TaSi3C4 [P3m1, no. 156]
functional: PBEsol
density of states within about 0.2 eV of the Fermi energy: 0.355 states/eV per atom

GeSi2O6 [C222, no. 21], at p = 12 GPa
functional: LDA
volume per atom: 12.6 Å3/atom

Au2GaAl3 [Pmmm], on the lattice of Cu2GaAl3
functional: PBE+D3(BJ)
calculated band gap Eg: 0.00 eV

Na2CuClBr2 [P3m1]
functional: PBEsol
calculated band gap Eg: 1.44 eV

WMoSb2 [P-6m2, no. 187]
functional: AM05
density of states within about 0.2 eV of the Fermi energy: 0.529 states/eV per atom
average vF: 4.893 10⁵ m/s

Pb3HgS4 [R-3m, no. 166]
functional: PBEsol
directionally averaged hole effective mass (harmonic mean): 0.516 m_e

In4Sb3P [P-43m, no. 215], uniaxial strain ε = +0.75% along [110]
functional: LDA
strain energy Es: 0.316 meV per atom
axial stress under uniaxial loading (tensile positive): 0.453 GPa

CaSrHfTiO6 [Pmm2]
functional: HSE06
calculated band gap Eg: 4.44 eV

In2Sc3N5 [R-3m, no. 166]
functional: PBEsol
average electron effective mass: 0.36 m_e

AlBiO4 [P3_221, no. 154], constrained to the AlSbO4 lattice
functional: PBE+D3(BJ)
remark: doubtful
directionally averaged hole effective mass (harmonic mean): 5.081 m_e

Ag2Sn3 [P-3m1, no. 164], uniaxial strain ε = -1% along [11-20]
functional: vdW-DF
density of states within about 0.2 eV of the Fermi energy: 0.442 states/eV per atom

Ga7AlP6Sb2 [Pm, no. 6], -3% biaxial strain parallel to (001)
functional: MACE-MPA-0 (machine-learned potential)
volume per atom: 22.2 Å3/atom

Ti3MoSi3Ge [Pmm2, no. 25], +1.2% biaxial strain parallel to (001)
functional: LDA
density of states within about 0.2 eV of the Fermi energy: 0.623 states/eV per atom

TaWO5 [Amm2]
functional: PBE+rVV10L
density of states within about 0.2 eV of the Fermi energy: 0.454 states/eV per atom

BaSrHf2O6 [Fm-3m, no. 225], under biaxial strain of +3% in the (001) plane, other dimensions fixed
functional: PBEsol
strain energy Es: 30.38 meV per atom
mean in-plane normal stress in the tension-positive convention: 10.88 GPa

ZrTaCN [P3m1, no. 156], -0.5% biaxial strain parallel to (0001)
functional: PBEsol
density of states within about 0.2 eV of the Fermi energy: 0.224 states/eV per atom
average vF: 5.373 10⁵ m/s

Ga4N2PAs [P3m1, no. 156], uniaxial strain ε = +1.5% along [0001]
functional: PBE
mean ε_trans: -0.343 %

TaNbN2 [Amm2]
functional: LAK
density of states within about 0.4 eV of the Fermi energy: 0.144 states/eV per atom

NbMoN2 [P-3m1, no. 164], -1% biaxial strain parallel to (10-10)
functional: PET-MAD-S 1.6 (machine-learned potential)
volume per atom: 10.3 Å3/atom

alpha-Zr [P6_3/mmc, no. 194], -2.4% biaxial strain parallel to (0001)
functional: LDA
lowest optical-branch frequency at the BZ center (negative for an imaginary mode): 34.62 cm⁻¹

IrCo2Ni [P4/mmm, no. 123], at p = 12 GPa
functional: PBE
lowest optical-branch frequency at the BZ center (negative for an imaginary mode): 131.2 cm⁻¹

Cd2SeTe [P-4m2, no. 115]
functional: PET-OMAD-S+D3(BJ) (machine-learned potential)
lowest optical-branch frequency at the BZ center (negative for an imaginary mode): 29.99 cm⁻¹

SiC [P-6m2], +2% uniaxial strain along [1-100]
functional: rev-vdW-DF2
remark: without LO-TO splitting
highest-frequency Γ mode without LO–TO splitting: 973 cm⁻¹
observed: unstrained SiC (3C (zinc blende), F-43m): highest zone-centre phonon = 797.5 cm⁻¹ (292 K, FTIR reflectance)

AgCu2Sn [P-6m2], -1.6% biaxial strain in the (0001) plane
functional: r2SCAN
volume per atom: 17.5 Å3/atom

CaLaPd4As4 [C2/m], on the lattice of SrLaPd4As4
functional: PBEsol
density of states within about 0.2 eV of the Fermi energy: 0.391 states/eV per atom

CuCl2, sheet, uniaxial strain of +1.5% in the sheet plane, transverse to the shortest primitive vector
functional: PBE
remark: doubtful
total magnetic moment per atom: 0.04 μ_B/atom

MoO3, sheet, isotropic in-plane strain of +1.2%
functional: PBE
calculated band gap Eg: 1.87 eV

Co4Ni3Al7 [P3m1, no. 156]
functional: PBE
ρ: 5.544 g/cm³
mean nearest-neighbor separation: 2.448 Å
unit-cell edge length a: 2.726 Å
c: 27.95 Å
average nearest-neighbor distance at the 12-coordinate Ni site: 2.603 Å

w-BN [P6_3mc, no. 186]
functional: GW (G₀W₀@PBE)
calculated band gap Eg: 6.72 eV
observed: BN (h-BN, P63/mmc): band gap = 5.97 eV (approximate)

Ti3VCN3 [Amm2]
functional: MACE-MPA-0 (machine-learned potential)
modulus of rigidity (Hill average): 175.8 GPa
E_Hill: 433.2 GPa
Voigt-Reuss-Hill Poisson ratio ν_VRH: 0.232
aggregate compressional wave velocity VP: 9.565 km s⁻¹
polycrystalline shear wave velocity: 5.649 km s⁻¹
elastic Debye temperature θD: 884.0 K

BaSr2MgSi2O8 [P-3m1, no. 164]
functional: r2SCAN
lowest optical-branch frequency at the BZ center (negative for an imaginary mode): 72.43 cm⁻¹

alpha-quartz SiO2, +1% biaxial strain parallel to (0001)
functional: PBEsol
strain energy Es: 0.251 meV per atom
mean in-plane normal stress in the tension-positive convention: 0.722 GPa